Computed values

crystal, symmetry, theory, result, measured
AlFe6Ge, P4/mmm, r²SCAN, modulus of rigidity 66 GPa; Young's modulus of elasticity 175 GPa, -
Fe2IrNi2, Pmma, r²SCAN, highest magnetic moment on any atom 3.25 Bohr magnetons; spontaneous magnetization 1.67 T; Fermi-level spin polarization magnitude 69 %; energy of the lowest non-ferromagnetic order relative to the ferromagnetic state 13 meV per magnetic atom, -
ReFeNi2, P-1, r²SCAN, mass density 12.55 g/cm3; energy relative to competing phases 86 meV/atom; cohesive energy 5.41 eV per atom; DOS(E_F) 0.63 per eV per atom, -
Ba13Mo10Nb6O48, C2, GGA-PBEsol, volume 13.3 Å^3/atom, -
FeLu4O10V, P1, r2SCAN+U, highest magnetic moment on any atom 3.82 Bohr magnetons; spontaneous magnetization 0.00 T; energy of the lowest non-ferromagnetic order relative to the ferromagnetic state -120.8 meV per magnetic atom, -
K2Ru2O3(PO4)2, R32, HSE, computed minimum vertical gap between the valence and conduction bands 2.21 eV; mass density 3.61 g/cm3; energy relative to competing phases 41 meV/atom, -
O2Te, P2_1/c, HSE, computed minimum vertical gap between the valence and conduction bands 4.37 eV, "O2Te (alpha-O2Te (paratellurite), P41212): smallest direct gap = 3.79 eV (powder, diffuse reflectance spectroscopy)"
V3(BO3)2, Pnnm, r2SCAN+U, stabilisation energy of spiral magnetic order with respect to the lowest-energy collinear order 0.5 meV per magnetic atom; twist rate of the spin spiral 161 ° per nm; real-space periodicity of the spiral magnetic order 22 Å; angular deviation δθ from collinearity for the nearest twisted spin pair in the magnetic spiral 31 deg, -
B2CoMn4Si, C2/m, r²SCAN, total magnetic moment per atom 1.33 μ_B/atom, -
BaHfSeS2, P212121, r2SCAN+rVV10, mass density 5.99 g/cm3; energy relative to competing phases 21 meV/atom; cohesive energy 5.63 eV per atom, -
Ag3Cl6Ru, P2_1/c, r2SCAN+rVV10, total magnetic moment per atom 0.00 μ_B/atom, -
AlC3N5, Cmcm, r2SCAN+rVV10, volume 11.4 Å^3/atom, -
Mg2O4S2, Pna2_1, r2SCAN+rVV10, mass density 2.35 g/cm3; energy relative to competing phases 135 meV/atom; cohesive energy 4.61 eV per atom, -
MgPdBi2, I4/mmm, r2SCAN+rVV10, total magnetic moment per atom 0.00 μ_B/atom, -
GaMgN3Zn2, R3m, HSE, computed band gap 1.44 eV, -
SrBiCoSbO6, P21, r2SCAN+U, mass density 7.36 g/cm3; energy relative to competing phases 23 meV/atom, -